{"compound": "Nb2InO4F2", "space_group": "I41/amd, No. 141", "method": "r²SCAN", "formation energy [eV per atom]": -2.53}
{"compound": "CdGeTe2", "space_group": "P3m1, No. 156", "method": "an optimally tuned hybrid (PBE-based)", "tuned share of exact exchange at short range [%]": 23.4, "spread of the Wannier function that it's tuned on [Å²]": 5.34}
{"compound": "NiCoFe2", "space_group": "P2/m, No. 10", "method": "G₀W₀@PBEsol", "lifetime of electrons at 2 eV by G0W0 from PBEsol [fs]": 2.5, "inelastic mean free path of electrons at 2 eV by G0W0 from PBEsol [nm]": 1.6, "inelastic mean free path of electrons at 5 eV by G0W0 from PBEsol [nm]": 1.0, "lifetime of holes at 2 eV by G0W0 from PBEsol [fs]": 3.8, "inelastic mean free path of holes at 2 eV by G0W0 from PBEsol [nm]": 0.5, "ratio of majority to minority electrons' paths at 2 eV by G0W0 from PBEsol": 19.1}
{"compound": "V2Ta2Mg2O9", "space_group": "P-3c1, No. 165", "method": "r²SCAN", "volume [Å³ per atom]": 10.9}
{"compound": "AlPd2Sr2", "space_group": "Immm, No. 71", "experiment": "AlPd2Sr2 (Fdd2): volume 24.52 Å³/atom (293 K, diffraction)", "method": "r²SCAN", "volume [Å³ per atom]": 24.7}
{"compound": "Nb11Ta7Te24", "space_group": "P2/m, No. 10", "method": "r²SCAN, from the Fermi surface", "mean plasma frequency [eV]": 1.85}
{"compound": "TaLiO2", "space_group": "P63/mmc, No. 194", "system": "temperature: 300", "method": "HSE", "mean lattice thermal conductivity with one isotope of each element at 300 K by the Boltzmann equation in HSE06 [W/(m K)]": 23.30, "share of the heat-carrying phonons' scattering that is by four-phonon collisions at 300 K by the Boltzmann equation in HSE06 [%]": 11.7, "free path beyond which half of the heat is carried at 300 K by the Boltzmann equation in HSE06 [nm]": 36.7}
{"compound": "Mn3FeAs4", "space_group": "P-3m1", "method": "r²SCAN", "volume [Å³ per atom]": 17.0}
{"compound": "SbTe3", "space_group": "R-3m, No. 166", "method": "rev-vdW-DF2", "magnetic moment [μB per atom]": 0.00}
{"compound": "ReInCsO4Br3", "space_group": "P1, No. 1", "method": "HSE", "formation energy [eV per atom]": -1.53}
{"compound": "AlHf4C2", "space_group": "Cmcm, No. 63", "method": "r²SCAN", "magnetic moment [μB per atom]": 0.00}
{"compound": "TaTiB2", "space_group": "P21/m, No. 11", "method": "r²SCAN, with independent particles", "film's extinction coefficient k at 193 nm": 2.10, "film's refractive index n at 193 nm": 2.20, "thickness for an optical density of 3 at 193 nm [nm]": 50}